DFT results

We ran r2SCAN meta-GGA on K2NiF4 (space group I4/mmm) and found that its volume is 14.9 Å3/atom. In experiments on it, the volume is 14.99 Å³/atom (diffraction).

We ran DFT (PBE) on Nd2Pt2Pb (space group No. 127) and found that its volume is 24.7 Å3/atom.

When Cs3(NO2)2(N3) (space group Imm2) is calculated with HSE06 hybrid DFT, the volume is 26.4 Å3/atom.

When KMo2Br7 (space group Pmmn) is calculated with r²SCAN+rVV10, the volume is 29.1 Å3/atom.

When HfTaN3 (space group No. 62) is calculated with r2SCAN meta-GGA, the volume is 10.5 Å3/atom.

We ran r²SCAN+rVV10 on Tl2PtBrCl3 (space group Amm2) and found that its volume is 30.3 Å3/atom.

We ran r2SCAN meta-GGA on KNaV2O6 (space group No. 5) and found that its volume is 15.5 Å3/atom. Experimentally, KNaV2O6 (C2/c) has a volume of 15.07 Å³/atom (296 K, diffraction).

When CsMnF4 (space group No. 143) is calculated with r²SCAN+U, the volume is 21.4 Å3/atom. Measurements on CsMnF4 (P4/nmm) find a volume of 16.66 Å³/atom (diffraction).

We ran r²SCAN0 on RaBa2Cl6 (space group No. 189) and found that its volume is 30.2 Å3/atom.

We ran DFT (PBE) on NaCuCl2 (space group No. 166) and found that its volume is 28.2 Å3/atom.

When Th6MgAu3 (space group No. 186) (nonmagnetic calculation) is calculated with r2SCAN meta-GGA, the volume is 28.7 Å3/atom.

We ran r2SCAN meta-GGA on Li2Pd5F12 (space group No. 12) and found that its volume is 12.9 Å3/atom.

We ran DFT (PBE) on Nb2CS MAX phase and found that its volume is 13.8 Å3/atom.

When CaPt2Be (space group P63/mmc) is calculated with r²SCAN+rVV10, the volume is 17.6 Å3/atom.

When Mg2Ni3P (space group No. 166) is calculated with DFT (PBE), the volume is 13.0 Å3/atom.

When Ca2Y2BeN4 (space group No. 129) is calculated with r2SCAN meta-GGA, the volume is 14.4 Å3/atom.

When Rb6Tl8O6Te (space group No. 148) is calculated with r²SCAN+rVV10, the volume is 30.5 Å3/atom.

We ran DFT (PBE) on CuPt-type Ga2SbAs and found that its volume is 26.9 Å3/atom.

When LiCuPt2O6 (space group No. 8) is calculated with r2SCAN meta-GGA, the volume is 14.6 Å3/atom.

When CaLa3C (space group Pm-3m) is calculated with r2SCAN meta-GGA, the volume is 32.2 Å3/atom.

When TaMoCo3Si (space group No. 160) is calculated with r2SCAN meta-GGA, the volume is 12.3 Å3/atom.

We ran r²SCAN+rVV10 on SrCr2O4 (space group No. 11) and found that its volume is 12.3 Å3/atom. When SrCr2O4 (Pmmn) is measured, the volume is 12.51 Å³/atom (diffraction).

We ran r²SCAN+U+rVV10 on Ca2MnGaO5 (space group Ima2) and found that its volume is 12.1 Å3/atom.

When MnReBr2Cl4 (space group No. 5) is calculated with r²SCAN+U, the volume is 27.4 Å3/atom.

We ran r2SCAN meta-GGA on Cs2Os2O9 (space group R-3m) and found that its volume is 22.6 Å3/atom.

When TiAl2 (space group No. 71) is calculated with r2SCAN meta-GGA, the volume is 16.1 Å3/atom. Experimentally, TiAl2 (Cmmm) has a volume of 16.09 Å³/atom (diffraction).

We ran r2SCAN meta-GGA on NiPdSi (space group No. 62) and found that its volume is 12.4 Å3/atom.

When BaSbSe2F (space group No. 2) is calculated with r²SCAN+rVV10, the volume is 27.1 Å3/atom. In experiments on it, the volume is 26.88 Å³/atom (293 K, diffraction).

When IOF3 (space group No. 19) is calculated with HSE06+D3, the volume is 15.9 Å3/atom.

We ran r²SCAN+U on MnCl3 (space group No. 15) and found that its volume is 22.3 Å3/atom.

When BaSrS2 (space group P4/mmm) is calculated with r²SCANh, the volume is 30.5 Å3/atom.

When TlCu2VO4 (space group No. 86) is calculated with r2SCAN meta-GGA, the volume is 19.4 Å3/atom.